Simulation summary

We ran PBE on NaMn₂F₆ (C2/m) and found that its maximum magnetic moment on an individual atom is 3.66 μ_B, its magnetic polarization J is 0.82 T and its E(lowest non-FM order) − E(FM) is 0.0 meV per magnetic atom.
We ran r2SCAN+U on CoFe₂GeO₆ (R3) and found that its maximum magnetic moment on an individual atom is 3.94 μ_B, its magnetic polarization J is 0.82 T and its E(lowest non-FM order) − E(FM) is -63 meV per magnetic atom.
We ran r²SCAN on Ba₂GdPaO₆ (Fm3̄m) (remark: the magnetic order is undecided) and found that its maximum magnetic moment on an individual atom is 6.83 μ_B, its magnetic polarization J is 0.47 T and its E(lowest non-FM order) − E(FM) is 0.0 meV per magnetic atom.
When NiPt2Al2 (P4/m) is calculated with r²SCAN (remark: the magnetic order is undecided), the maximum magnetic moment on an individual atom is 0.57 μ_B, the magnetic polarization J is 0.05 T, the abs(P(EF)) is 23 % and the E(lowest non-FM order) − E(FM) is 0.0 meV per magnetic atom.
When Th2AsN2 (P-3m1) is calculated with r2SCAN+rVV10 (remark: the magnetic order is undecided), the maximum magnetic moment on an individual atom is 0.24 μ_B, the magnetic polarization J is 0.00 T, the abs(P(EF)) is 0.0 % and the E(lowest non-FM order) − E(FM) is -1 meV per magnetic atom.
Measurements on RbMnCl3 (phase not stated) find an ordered moment of 3.9 μB (for Mn, 4.2 K, from (100)+(003)+(101) magnetic lines, neutron diffraction). We ran r2SCAN+U on RbMnCl3 (P6322) and found that its maximum magnetic moment on an individual atom is 4.51 μ_B, its magnetic polarization J is 0.00 T and its E(lowest non-FM order) − E(FM) is -16 meV per magnetic atom.
We ran r²SCAN on Cr2MnSb3 (P63/mcm) and found that its maximum magnetic moment on an individual atom is 3.84 μ_B, its magnetic polarization J is 0.92 T, its abs(P(EF)) is 59 % and its E(lowest non-FM order) − E(FM) is 33 meV per magnetic atom.
Experiment gives KMnF4 (phase not stated) an ordered moment of 2.83 μB (for Mn, 1.5 K, neutron powder diffraction). When KMnF₄ (P1̄) is calculated with r2SCAN+U+rVV10 (remark: the magnetic order is undecided), the maximum magnetic moment on an individual atom is 3.24 μ_B, the magnetic polarization J is 0.58 T and the E(lowest non-FM order) − E(FM) is 0.0 meV per magnetic atom.
When Hf₃Ti₂Ir₃ (P6₃/mcm) is calculated with r²SCAN (remark: the magnetic order is undecided), the maximum magnetic moment on an individual atom is 0.25 μ_B, the magnetic polarization J is 0.00 T, the abs(P(EF)) is 0.0 % and the E(lowest non-FM order) − E(FM) is -2 meV per magnetic atom.
We ran r2SCAN+U on Cs₂MgMnF₆ (R3̄m) (remark: the magnetic order is undecided) and found that its maximum magnetic moment on an individual atom is 4.26 μ_B, its magnetic polarization J is 0.00 T and its E(lowest non-FM order) − E(FM) is 0.0 meV per magnetic atom.
When Mn₂AlOsO₆ (R3) is calculated with r2SCAN+U, the maximum magnetic moment on an individual atom is 4.11 μ_B, the magnetic polarization J is 0.80 T and the E(lowest non-FM order) − E(FM) is -132.3 meV per magnetic atom.
We ran PBE on CoSeS (P213) and found that its maximum magnetic moment on an individual atom is 0.84 μ_B, its magnetic polarization J is 0.24 T, its abs(P(EF)) is 38 % and its E(lowest non-FM order) − E(FM) is 24 meV per magnetic atom.
As measured, EuPt2 (Fd-3m) has an ordered moment of 7 μB (single crystal, for Eu, magnetization) and a net moment of 2.33 μB/atom (by magnetisation measurements, on a single crystal). When EuPt₂ (Fd3̄m) is calculated with PBE, the maximum magnetic moment on an individual atom is 6.73 μ_B, the magnetic polarization J is 1.36 T, the abs(P(EF)) is 38 % and the E(lowest non-FM order) − E(FM) is 13 meV per magnetic atom.
When EuAuIn (Pnma) is calculated with PBE, the maximum magnetic moment on an individual atom is 6.78 μ_B, the magnetic polarization J is 1.07 T, the abs(P(EF)) is 39 % and the E(lowest non-FM order) − E(FM) is 2 meV per magnetic atom.
We ran r²SCAN on Tl₂Mn₃Se₄ (P4₂/mcm) and found that its maximum magnetic moment on an individual atom is 4.18 μ_B, its magnetic polarization J is 0.00 T and its E(lowest non-FM order) − E(FM) is -324 meV per magnetic atom.
We ran r2SCAN+U+rVV10 on CdMnWI7 (C2/m) and found that its maximum magnetic moment on an individual atom is 4.59 μ_B, its magnetic polarization J is 0.00 T and its E(lowest non-FM order) − E(FM) is -1 meV per magnetic atom.
When EuRhSiH (P4/nmm) is calculated with r²SCAN, the maximum magnetic moment on an individual atom is 6.50 μ_B, the magnetic polarization J is 1.21 T, the abs(P(EF)) is 75 % and the E(lowest non-FM order) − E(FM) is 5 meV per magnetic atom.
We ran r2SCAN+U on BiCrTeO₆ (P3̄1c) and found that its maximum magnetic moment on an individual atom is 2.42 μ_B, its magnetic polarization J is 0.00 T and its E(lowest non-FM order) − E(FM) is -6 meV per magnetic atom.
We ran r²SCAN on Ti₆Hg₂B (P3̄m1) and found that its maximum magnetic moment on an individual atom is 0.53 μ_B, its magnetic polarization J is 0.41 T, its abs(P(EF)) is 58 % and its E(lowest non-FM order) − E(FM) is 10 meV per magnetic atom.
We ran r2SCAN+U on YFeSbO₆ (P312) (remark: the magnetic order is undecided) and found that its maximum magnetic moment on an individual atom is 3.38 μ_B, its magnetic polarization J is 0.42 T and its E(lowest non-FM order) − E(FM) is 1 meV per magnetic atom.
We ran r²SCAN on NiPO₄ (P3₁21) (remark: the magnetic order is undecided) and found that its maximum magnetic moment on an individual atom is 1.96 μ_B, its magnetic polarization J is 0.45 T and its E(lowest non-FM order) − E(FM) is 0.0 meV per magnetic atom.
When Eu₂HClF₂ (P3̄m1) is calculated with r²SCAN (remark: the magnetic order is undecided), the maximum magnetic moment on an individual atom is 6.73 μ_B, the magnetic polarization J is 1.57 T and the E(lowest non-FM order) − E(FM) is 1 meV per magnetic atom.
When Cr₃VO₇(OH) (Pm) is calculated with r²SCAN, the maximum magnetic moment on an individual atom is 2.20 μ_B, the magnetic polarization J is 0.79 T, the abs(P(EF)) is 100 % and the E(lowest non-FM order) − E(FM) is 34 meV per magnetic atom.
When Ti₆OsSi (Pm3̄) is calculated with r²SCAN, the maximum magnetic moment on an individual atom is 0.47 μ_B, the magnetic polarization J is 0.37 T, the abs(P(EF)) is 10 % and the E(lowest non-FM order) − E(FM) is 11 meV per magnetic atom.
When O (C2/m) is calculated with r2SCAN+D4, the maximum magnetic moment on an individual atom is 0.55 μ_B, the magnetic polarization J is 0.00 T and the E(lowest non-FM order) − E(FM) is -21 meV per magnetic atom.
We ran r2SCAN+U on Ba3SrCo4O12 (Pmm2) (remark: the magnetic order is undecided) and found that its maximum magnetic moment on an individual atom is 0.97 μ_B, its magnetic polarization J is 0.00 T and its E(lowest non-FM order) − E(FM) is 0.0 meV per magnetic atom.
We ran r²SCAN on Rb2CoO3 (C2/m) and found that its maximum magnetic moment on an individual atom is 2.75 μ_B, its magnetic polarization J is 0.00 T and its E(lowest non-FM order) − E(FM) is -375.2 meV per magnetic atom.
We ran r²SCAN on TlV(SO₄)₂ (C2/m) (remark: the magnetic order is undecided) and found that its maximum magnetic moment on an individual atom is 1.55 μ_B, its magnetic polarization J is 0.13 T and its E(lowest non-FM order) − E(FM) is 0.0 meV per magnetic atom.
We ran r²SCAN on NaLaVO₄ (P4/nmm) and found that its maximum magnetic moment on an individual atom is 0.66 μ_B, its magnetic polarization J is 0.00 T and its E(lowest non-FM order) − E(FM) is -68 meV per magnetic atom.
When GdYSc₄Al₄ (P4̄2₁m) is calculated with r²SCAN, the maximum magnetic moment on an individual atom is 7.61 μ_B, the magnetic polarization J is 0.00 T, the abs(P(EF)) is 0.0 % and the E(lowest non-FM order) − E(FM) is -92 meV per magnetic atom.
We ran r2SCAN+U on Zn3Fe3O8 (R-3m) and found that its maximum magnetic moment on an individual atom is 3.96 μ_B, its magnetic polarization J is 0.32 T, its abs(P(EF)) is 81 % and its E(lowest non-FM order) − E(FM) is -115 meV per magnetic atom.
When SrLaTiO₄ (C2/m) is calculated with r²SCAN, the maximum magnetic moment on an individual atom is 0.62 μ_B, the magnetic polarization J is 0.00 T, the abs(P(EF)) is 0.0 % and the E(lowest non-FM order) − E(FM) is -5 meV per magnetic atom.